{"formula": "SnAl2Se", "sg": "I-42d, tetragonal", "xc": "r2SCAN+D3(BJ)", "V/N [Å^3/atom]": 26.5}
{"formula": "chalcopyrite silver gallium sulfide", "sg": "I-42d, tetragonal", "case": "uniaxial strain ∥ [110]: -1.2%", "xc": "MACE-MPA-0 (machine-learned potential)", "V/N [Å^3/atom]": 22.1, "expt.": "unstrained AgGaS2 (I-42d): volume = 21.30 Å³/atom (diffraction)"}
{"formula": "BeMg3H4F4", "sg": "C2, monoclinic", "xc": "r2SCAN", "V/N [Å^3/atom]": 18.3}
{"formula": "CrTa5", "sg": "C2/m, monoclinic", "xc": "HSEsol", "V/N [Å^3/atom]": 16.7}
{"formula": "Ta2NiAl3", "sg": "R-3m", "xc": "MACE-MPA-0 (machine-learned potential)", "V/N [Å^3/atom]": 14.8}
{"formula": "ScYO4", "sg": "Cm, monoclinic", "xc": "r2SCAN", "V/N [Å^3/atom]": 11.7}
{"formula": "BaCaAg2As2", "sg": "P-3m1", "case": "+2% biaxial strain in the (11-20) plane", "xc": "PBEsol", "V/N [Å^3/atom]": 24.6}
{"formula": "Cs2Rb2NaLi3S4", "sg": "Fmm2", "xc": "PET-OMat-S (machine-learned potential)", "V/N [Å^3/atom]": 26.8}